In the lab, BP (F-43m) shows a volume of 11.68 Å³/atom (diffraction). We ran the RPA on the volume (on r²SCAN's orbitals) on cubic BP and found that its volume by the RPA is 11.65 Å³ per atom.
When honeycomb Na<sub>2</sub>IrO<sub>3</sub> is calculated with the RPA on the volume (on r²SCAN's orbitals), the volume by the RPA is 11.26 Å³ per atom.
Measurements on SrAl2O4 (P21) find a volume of 13.71 Å³/atom (diffraction). When monoclinic SrAl<sub>2</sub>O<sub>4</sub> is calculated with the RPA on the volume (on r²SCAN's orbitals), the volume by the RPA is 13.77 Å³ per atom.
When TlYSe<sub>2</sub> (space group R-3m, #166) is calculated with the RPA on the volume (on r²SCAN's orbitals), the volume by the RPA is 28.57 Å³ per atom.
In experiments on BaYAgSe3 (Cmcm), the volume is 26.36 Å³/atom (diffraction). We ran the RPA on the volume (on r²SCAN's orbitals) on BaYAgSe<sub>3</sub> (space group Cmcm, #63) and found that its volume by the RPA is 26.68 Å³ per atom.
When ZrAgZn (space group P6<sub>3</sub>/mmc, #194) is calculated with the RPA on the volume (on r²SCAN's orbitals), the volume by the RPA is 17.50 Å³ per atom.
We ran the RPA on the volume (on r²SCAN's orbitals) on Mg<sub>3</sub>MoN<sub>4</sub> (space group Pmn2<sub>1</sub>, #31) and found that its volume by the RPA is 12.82 Å³ per atom.
We ran the RPA on the volume (on r²SCAN's orbitals) on hexagonal Mn<sub>3</sub>Ga and found that its volume by the RPA is 14.44 Å³ per atom.
We ran the RPA on the volume (on r²SCAN's orbitals) on MgHfN2 (space group I41/amd) and found that its volume by the RPA is 11.09 Å³ per atom.
We ran the RPA on the volume (on r²SCAN's orbitals) on AgMg<sub>2</sub>GaSe<sub>4</sub> (space group I-42m, #121) and found that its volume by the RPA is 25.36 Å³ per atom.
Experiment gives In2Ge2O7 (C2/m) a volume of 12.54 Å³/atom (diffraction). We ran the RPA on the volume (on r²SCAN's orbitals) on pyrochlore In<sub>2</sub>Ge<sub>2</sub>O<sub>7</sub> and found that its volume by the RPA is 10.43 Å³ per atom.
We ran the RPA on the volume (on r²SCAN's orbitals) on Li6O(PO4)Cl (space group F-43m) and found that its volume by the RPA is 10.57 Å³ per atom.